DFT results

| Crystal | Space group | Case | experimental value | Theory | Remark | Result |
|---|---|---|---|---|---|---|
| hexagonal VB2 | - | [0001]–[11-20] shear strain: +6.75% | - | DFT-r2SCAN | - | density of electronic states g(E) within roughly 0.2 eV on either side of the Fermi level 0.380 states/eV per atom; mean magnitude of the group velocity on the Fermi surface 5.098 10⁵ m/s; Drude plasma energy ħω_p averaged over directions 6.136 eV; direction-averaged ρλ 7.350 10⁻¹⁶ Ω m²; E_strained − E_unstrained 26.01 meV atom⁻¹; tangential stress 16.00 GPa |
| HfAu2Al | Fm-3m | - | - | DFT (LDA) | - | density of electronic states g(E) within roughly 0.2 eV on either side of the Fermi level 0.304 states/eV per atom |
| NbRuAl2 | I-4m2 | - | - | DFT-r2SCAN | - | density of electronic states g(E) within roughly 0.2 eV on either side of the Fermi level 0.477 states/eV per atom; mean magnitude of the group velocity on the Fermi surface 4.124 10⁵ m/s; Drude plasma energy ħω_p averaged over directions 4.095 eV; unscreened plasma energy in the basal plane 2.944 eV; Drude ħω_p (c-axis component) 5.742 eV; direction-averaged ρλ 14.20 10⁻¹⁶ Ω m² |
| TaMo3 | Pm-3m | - | - | DFT-r2SCAN | - | density of electronic states g(E) within roughly 0.2 eV on either side of the Fermi level 1.456 states/eV per atom; mean magnitude of the group velocity on the Fermi surface 3.346 10⁵ m/s |
| CuAl3 | Pm-3m | - | - | DFT-r2SCAN | - | density of electronic states g(E) within roughly 0.2 eV on either side of the Fermi level 0.346 states/eV per atom; mean magnitude of the group velocity on the Fermi surface 12.57 10⁵ m/s |
| fcc Ir | - | - | - | DFT-PBE | - | density of electronic states g(E) within roughly 0.2 eV on either side of the Fermi level 0.973 states/eV per atom; mean magnitude of the group velocity on the Fermi surface 7.541 10⁵ m/s |
| Cu3Au-type Ni3Sn | - | - | - | DFT-PBEsol | doubtful: the average over energy may be far from the value at the Fermi level itself, and can even change the other way | density of electronic states g(E) within roughly 0.2 eV on either side of the Fermi level 0.701 states/eV per atom |
| MoPt2-type WPt2 | - | - | - | LDA (VWN) | - | density of electronic states g(E) within roughly 0.2 eV on either side of the Fermi level 0.551 states/eV per atom; mean magnitude of the group velocity on the Fermi surface 5.691 10⁵ m/s |
| W | Im-3m | biaxial ε∥ = -1%, (111) plane | W (Im-3m): product of resistivity and mean free path 10.1 10⁻¹⁶ Ω m² (film, by Fuchs' model, Fuchs-Sondheimer fit of resistivity against thickness); unstrained W (Im-3m): plasma energy 6.41 eV (Drude fit by eye to infrared optical constants), plasma energy 6.2 eV (295 K, Drude fit), plasma energy 7 eV (infrared surface-wave interferometry) | DFT-PBE | - | density of electronic states g(E) within roughly 0.2 eV on either side of the Fermi level 0.454 states/eV per atom; mean magnitude of the group velocity on the Fermi surface 8.311 10⁵ m/s; Drude plasma energy ħω_p averaged over directions 7.900 eV; unscreened plasma energy in the basal plane 7.900 eV; Drude ħω_p (c-axis component) 7.901 eV; direction-averaged ρλ 7.728 10⁻¹⁶ Ω m² |
| ZrWN | P4/nmm | - | - | LAK | - | density of electronic states g(E) within roughly 0.2 eV on either side of the Fermi level 0.878 states/eV per atom |
| A15 V3Pt | Pm-3n | - | - | BLYP | - | density of electronic states g(E) within roughly 0.2 eV on either side of the Fermi level 1.488 states/eV per atom |
| β-SrSi2 | I4_1/amd | - | - | PW91 | - | density of electronic states g(E) within roughly 0.2 eV on either side of the Fermi level 0.277 states/eV per atom |